{"formula": "K2PdCl4", "sg": "P4/mmm", "case": "neutral K vacancy, 28-atom cell", "xc": "TPSS", "net spin magnetization integrated over the cell [μ_B]": 0.998, "highest spin moment of any atom [μ_B]": 0.137}
{"formula": "copper (Cu)", "sg": "Fm3̄m", "case": "(111) surface, t_film = 4.1 Å", "xc": "EAM (force field)", "surface energy [J/m^2]": 1.18, "experiment": "Cu (Fm-3m): mean surface energy = 1.67 J/m² (near melting point)"}
{"formula": "ScInAlN₃", "sg": "Cc", "xc": "PBEsol", "calculated electronic band gap [eV]": 2.25}
{"formula": "zinc-blende GaAs", "sg": "F-43m", "case": "(110) surface, 10.1 Å film", "xc": "PBEsol", "ionization energy [eV]": 4.92, "experiment": "ionisation energy = 5.47 eV ((110) face)"}
{"formula": "Pb4SnTe5", "sg": "R-3m", "case": "(11-20) surface, 9.1 Å film", "xc": "PBEsol", "surface energy [J/m^2]": 0.33}
{"formula": "SnGe₂S₃", "sg": "P3m1", "case": "neutral Ge monovacancy (site 2 of 2), 24-atom supercell", "xc": "r2SCAN", "calculated gap between the highest occupied and lowest unoccupied levels [eV]": 0.000}
{"formula": "RuRhAl₂", "sg": "P4/mmm", "xc": "SevenNet-0 (machine-learned potential)", "single-crystal elastic constant C44 [GPa]": 62.83}
{"formula": "CdInGaSe₄", "sg": "I4̄", "xc": "LDA", "directionally averaged hole effective mass (harmonic mean) [m_0]": 0.214}
{"formula": "SrAlSn", "sg": "P63/mmc", "xc": "r2SCAN", "average volume per atom [Å³/atom]": 28.8}
{"formula": "NiW", "sg": "P4/mmm", "case": "(110) surface, 9.4 Å film", "xc": "r2SCAN", "average DOS within approximately ±0.2 eV of the Fermi level [states/eV per atom]": 0.817}
{"formula": "SiSSe", "case": "sheet", "xc": "PBEsol", "CBM effective mass [m_0]": 0.24}
{"formula": "TaV₂B₆", "sg": "R3̄m", "xc": "AM05", "average DOS within approximately ±0.4 eV of the Fermi level [states/eV per atom]": 0.434}
{"formula": "YNiC₂", "sg": "Amm2", "xc": "PBEsol", "average DOS within approximately ±0.4 eV of the Fermi level [states/eV per atom]": 0.312}
{"formula": "LaYP₂O₈", "sg": "I4̄m2", "case": "neutral P monovacancy (site 2 of 2), vs. pure elements, 36 atoms/cell", "xc": "RPBE", "remark": "doubtful: it includes the strain energy of another functional's geometry", "formation enthalpy [eV]": 15.28}
{"formula": "NaSb", "sg": "P2₁/c", "xc": "PBEsol", "calculated E_g (direct) [eV]": 0.589, "experiment": "band gap = 0.8 eV (monoclinic, approximate)"}
{"formula": "NaLiNb₂O₆", "sg": "R3", "case": "Ti atom occupying a Nb lattice site (site 1 of 2), 25% Ti doping", "xc": "PBE+U", "net spin magnetization integrated over the cell [μ_B]": 1, "highest spin moment of any atom [μ_B]": 0.187}